| formula | symmetry | case | method | result | expt. |
|---|---|---|---|---|---|
| tetragonal Sc2Cr3Si4 | #92 | - | r²SCAN | bulk modulus K 109 GPa | - |
| monoclinic Ba2Bi2O5 | #14 | - | r²SCAN | V_avg (vs. Li, lower cutoff 1.5 V) 1.68 V; capacity for lithium uptake on discharge to 1.5 V 208 mAh/g; volume expansion on discharge to 1.5 V vs. Li metal 35 %; proportion of total capacity available from complete Bi reduction 100 % | - |
| cubic barium stannate | - | - | HSE06 | calculated minimum direct band gap 2.95 eV | smallest direct gap = 3.57 eV (cubic perovskite, single crystal, 300 K, STEM-EELS) |
| monoclinic HZO | #4 | (102)-oriented surface | r²SCAN | surface energy γ 1.5 J m-2 | - |
| Cu2HgSiS4 | Pmn21 | - | r²SCAN | calculated density 5.23 g cm⁻³; decomposition energy ΔE_d (compound minus competing phases) -2 meV per atom; cohesive energy 3.59 eV atom⁻¹ | density = 5.2271 g/cm³ (orthorhombic, X-ray density) |
| cubic Rb2LiScF6 | #225 | - | QSGW | E_g^dir (QSGW) 14.43 eV | - |
| orthorhombic Hf2AlSi2 | #55 | - | r²SCAN | formation energy per atom -0.6 eV atom⁻¹ | - |
| tetragonal strontium molybdate | - | (114)-oriented surface | r²SCAN | surface energy γ 0.6 J m-2 | - |
| orthorhombic VCoSi | #62 | - | r²SCAN | largest atom-resolved magnetic moment 1.05 μ_B; magnetisation μ_0M 0.00 T; energy of the lowest non-ferromagnetic order relative to the ferromagnetic state -29 meV per magnetic atom | - |
| monoclinic BaSr2Y2Cu2PtO10 | #8 | - | r2SCAN+U | bulk modulus K 116 GPa | - |
| monoclinic Ba2Ti3O8 | #12 | - | r2SCAN+U | magnetic moment per atom 0.0 μ_B/atom | - |
| LiP | P21/c | - | r²SCAN | bulk modulus K 43 GPa | - |